Na2Al2As3 (P21/c): theory against experiment

### Volume
| source | value | notes |
|---|---|---|
| DFT (r2SCAN) | 22.72 Å³/atom | calculated |
| PET-MAD-S 1.6 (machine-learned potential) | 22.8 Å³/atom | calculated |
| DFT-PBEsol | 22.42 Å³/atom | calculated |
| hybrid DFT (HSE06) | 22.8 Å³/atom | calculated |
| expt. | 22.70 Å³/atom | diffraction |